First-principles data

Ti<sub>3</sub>O<sub>3</sub>N<sub>2</sub> [Cmcm]; r2SCAN, of the electrons alone, at long wavelengths; n<sub>max</sub> − n<sub>min</sub> 0.447; refractive index 2.779
Bi<sub>24</sub>B<sub>2</sub>O<sub>39</sub> [P1]; r2SCANh, of the electrons alone, at long wavelengths; n<sub>max</sub> − n<sub>min</sub> 0.028; refractive index 2.276
Zn<sub>3</sub>Al<sub>2</sub>Te<sub>6</sub> [C2]; HSEsol, of the electrons alone, at long wavelengths; n<sub>max</sub> − n<sub>min</sub> 0.017; refractive index 2.714
Zr<sub>15</sub>VO<sub>32</sub> [P1]; HSE06, on the structure from r2SCAN+U, of the electrons alone, at long wavelengths; n<sub>max</sub> − n<sub>min</sub> 0.067; refractive index 2.140
Bi<sub>2</sub>Ga<sub>4</sub>O<sub>9</sub> [P2<sub>1</sub>2<sub>1</sub>2]; r2SCAN, of the electrons alone, at long wavelengths; n<sub>max</sub> − n<sub>min</sub> 0.060; refractive index 2.077; vs observed: Bi2Ga4O9 (Pbam): refractive index 2.089 (at 580 nm, least principal value, prism method)
MgCdGa<sub>4</sub>S<sub>8</sub> [P-4]; r2SCANh, of the electrons alone, at long wavelengths; n<sub>max</sub> − n<sub>min</sub> 0.021; refractive index 2.215
Li2Mg3Si2 [R3m]; r2SCANh, of the electrons alone, at long wavelengths; n<sub>max</sub> − n<sub>min</sub> 0.054; refractive index 3.637
lithium disilicate (Li<sub>2</sub>Si<sub>2</sub>O<sub>5</sub>) [Ccc2]; HSE06, of the electrons alone, at long wavelengths; n<sub>max</sub> − n<sub>min</sub> 0.012; refractive index 1.536; vs observed: refractive index 1.547 (low-temperature form, at 589 nm, least principal value)
clinoenstatite (magnesium metasilicate) [P2<sub>1</sub>/c]; r2SCAN, of the electrons alone, at long wavelengths; n<sub>max</sub> − n<sub>min</sub> 0.010; refractive index 1.655; vs observed: size of the birefringence 0.009 (clinoenstatite, single crystal, at 589 nm), refractive index 1.654 (clinoenstatite, at 589 nm)
Ca2InTaO6 [P21/c]; r2SCANh, of the electrons alone, at long wavelengths; n<sub>max</sub> − n<sub>min</sub> 0.020; refractive index 1.993
strontium zirconate (SrZrO<sub>3</sub>) [Cmcm]; HSE06, of the electrons alone, at long wavelengths; n<sub>max</sub> − n<sub>min</sub> 0.014; refractive index 2.003
indium sulfide iodide (InSI) [P2<sub>1</sub>/c]; HSE06, of the electrons alone, at long wavelengths; n<sub>max</sub> − n<sub>min</sub> 0.235; refractive index 1.974